Computed values

Crystal; Space group; Case; Method; Remark; Result; measured
ordered W₀.₅Mo₀.₅OS; No. 187; at 4 GPa; PBE+D3(BJ); -; electronic density of states near the Fermi level (within about 0.2 eV) 0.112 states/eV per atom; -
NaScZn₄N₄; No. 10; -; PET-OMat-S (machine-learned potential); -; ΔEf -0.33 eV per atom; -
Ba₂SrZr₃O₉; No. 25; -; MACE-MPA-0 (machine-learned potential); -; bulk modulus K 145 GPa; -
InGaPAs; R3m; -; PBE+D3(BJ); without LO-TO splitting; ω_max(Γ) 319 cm-1; -
Si₄C₃Ge; No. 156; -; DFT (LDA); doubtful: it includes the strain energy of another functional's geometry; ΔEf 0.06 eV per atom; -
WMo3S8; Imm2; -3% uniaxial strain along [001]; rev-vdW-DF2; -; cell volume per atom 17.6 A^3/atom; -
WSe₂; -; ultrathin sheet; DFT-r2SCAN; -; EA 3.65 eV; -
ScGaO₃; No. 194; -1.2% biaxial strain in the (11-20) plane; DFT (LDA); -; computed smallest direct gap 3.196 eV; -
ordered CuGa₀.₅In₀.₅O₂; No. 164; -; GW (G0W0 from PBE); -; computed smallest direct gap 2.275 eV; -
AuSbSSe; Amm2; -; CHGNet 0.3.0 (machine-learned potential); -; cell volume per atom 22.5 A^3/atom; -
ordered YIn₀.₅Ga₀.₅O₃; No. 146; -; rSCAN; doubtful: it includes the strain energy of another functional's geometry; ΔEf -2.84 eV per atom; -
Sn2GeSi; P-4m2; -0.5% uniaxial strain along [110]; PET-OMAD-S (machine-learned potential); -; "energy difference ΔE with respect to the unstrained lattice 0.109 meV/atom; uniaxial stress (tension positive) -0.252 GPa"; -
Cd₂AsCl; No. 166; at 4 GPa; DFT-PBE; -; "lattice parameter along the a axis 4.052 Å; unit-cell edge length c 19.21 Å; density 6.115 g/cc; mean NN distance 2.777 Å; distance from chlorine to the closest atom in its first coordination shell 2.967 Å; maximum first-shell bond length around chlorine 2.967 Å"; -
TaPt3; Pmmn; -1% biaxial strain in the (001) plane; PET-OMat-S (machine-learned potential); -; cell volume per atom 15.7 A^3/atom; unstrained TaPt3 (Pmmn): volume = 15.39 Å³/atom (diffraction)
InGaO₃; No. 155; R3 order with 75% unlike pairs; SevenNet-l3i5+D3(BJ) (machine-learned potential); -; total-energy difference E − E(ordered R3̄) 19.08 meV/atom; -
NbMoS2Se2; P3m1; -; PBE+D3(BJ); -; "density 5.958 g/cc; mean NN distance 2.475 Å; lattice parameter along the a axis 3.286 Å; unit-cell edge length c 12.25 Å; average of the 6 shortest interatomic distances from the Nb site 2.514 Å"; -